Ni2 P1 Si3 (Pn-3m) by GGA-PBE => calculated band gap 0.00 eV
Cs1 Mn1 O4 Te1 (C2/m) by PBE+U => net magnetic moment 0.00 μB/atom
C2 Mg1 N4 Zn1 (R-3m) by r²SCAN+rVV10 => shear modulus 27 GPa, Young's modulus 76 GPa
Al1 C1 N1 Si1 (P3m1) by r²SCAN => bulk modulus 217 GPa
C7 N3 Si7 Zr3 (P3m1) by GGA-PBE => density 4.47 g/cm³, energy above competing phases 65 meV/atom, cohesive energy 6.67 eV/atom, states at Fermi level 0.13 per eV per atom
Ba2 P2 S1 Th1 (P-3m1) by r²SCAN+rVV10 => shear modulus 36 GPa, Young's modulus 91 GPa
Rb2TeS2 (C2/c) by HSE => calculated band gap 1.87 eV
Fe1 Ni1 Se2 (P4/nmm) by r²SCAN => net magnetic moment 0.00 μB/atom
Ag2 Ba1 S4 Sn1 (I222) by r²SCAN+rVV10 => density 5.04 g/cm³, energy above competing phases -30 meV/atom, cohesive energy 3.97 eV/atom; vs observed: density 5.022 g/cm³ (orthorhombic, X-ray density)
Co1 F4 Rb1 (Cmcm) by r²SCAN+U => largest atomic moment 3.07 μB, magnetisation 0.00 T, lead of parallel spins over the best other order -124 meV per magnetic atom
B2 La1 O6 Sc1 (R-3) by r²SCAN => net magnetic moment 0.00 μB/atom
Fe2 Lu1 Si2 (I4/mmm) by r²SCAN => volume 15.0 Å³/atom
ferrous hydroxide (Cc) by r²SCAN+rVV10 => largest atomic moment 3.35 μB, magnetisation 0.00 T, lead of parallel spins over the best other order -3 meV per magnetic atom; vs observed: Fe(OH)2 (P-3m1): ordered moment 3.5 μB (for Fe, 10 K, neutron powder diffraction)
I1 O2 Ta1 (Cmcm) by HSE => calculated band gap 1.53 eV
Ga2 S2 Se1 (Imm2) by r²SCAN+rVV10 => formation energy -0.76 eV/atom
hexagonal YAlO3 (P63/mmc) by GGA-PBE => net magnetic moment 0.00 μB/atom
Gd1 O6 Os1 Sr2 (C2/m) by r²SCAN => volume 14.1 Å³/atom
La1 Pt2 Sn2 (P63/mmc) by r²SCAN => density 10.55 g/cm³, energy above competing phases 78 meV/atom, cohesive energy 5.28 eV/atom, states at Fermi level 0.59 per eV per atom
Cr1 Na1 O6 S1 (Ama2) by r²SCAN+U => largest atomic moment 0.70 μB, magnetisation 0.00 T, lead of parallel spins over the best other order -85.9 meV per magnetic atom
O1 S2 Y2 (P21/c) by HSE => calculated least direct gap 3.68 eV
C1 N1 Ti2 (Fd-3m) by GGA-PBE => density 5.12 g/cm³, energy above competing phases -14 meV/atom, cohesive energy 7.23 eV/atom, states at Fermi level 0.34 per eV per atom
C3 Cs1 Fe1 N3 (R3m) by r²SCAN => calculated least direct gap 2.55 eV
Cl1 Fe1 Mo1 O4 (P4/nmm) by r²SCAN+rVV10 => formation energy -1.82 eV/atom
La1 Mg1 Si1 (P4/nmm) by r²SCAN => net magnetic moment 0.27 μB/atom